Calculated properties

- HfTi2SiO8 (C2/m): SevenNet-0+D3(BJ) (machine-learned potential) polycrystalline shear modulus in the Voigt-Reuss-Hill approximation 107.8 GPa, Young's modulus (Voigt–Reuss–Hill average) 277.4 GPa, ν<sub>VRH</sub> 0.287, longitudinal sound speed in the polycrystalline material 7.880 km/s, S-wave velocity of the polycrystalline material 4.307 km/s, Debye characteristic temperature from elastic data 658.3 K
- WMoSe4 (Pmmn), -3% uniaxial strain along [001]: PET-OMAD-S+D3(BJ) (machine-learned potential) lowest zone-center optical phonon frequency (negative if imaginary) 29.57 cm-1
- AgCoGe<sub>2</sub> (Pmn2<sub>1</sub>, no. 31): DFT-LDA electronic DOS in a window of about ±0.2 eV centered on the Fermi energy 0.399 states/eV per atom
- Zn<sub>4</sub>SbAs (P4mm, no. 99): PBE+D3(BJ) electronic DOS in a window of about ±0.2 eV centered on the Fermi energy 0.351 states/eV per atom
- rock-salt LiH, -3.6% biaxial strain in the (111) plane, other dimensions held: PBE+D2 calculated minimum direct band gap 2.753 eV
- WHfO4 (Cmmm): GGA-PBEsol crystal density 9.975 g cm⁻³, average distance from each atom to its closest neighbor 2.025 Å, cell parameter a 6.768 Å, b-axis lattice constant 6.941 Å, c lattice constant 3.022 Å, mean Hf-site bond distance (CN = 6) 2.061 Å
- Sm2O2Te (I4/mmm): r²SCAN average volume per atom 20.9 A^3/atom [measured: volume = 20.23 Å³/atom (diffraction)]
- Ni3Cu3InBi (Pm), +1% biaxial strain in the (001) plane, other dimensions held: GGA-PBEsol average distance from each atom to its closest neighbor 2.555 Å, distance from indium to the closest atom in its first coordination shell 2.638 Å, maximum first-shell In–neighbour separation r<sub>max</sub> 2.858 Å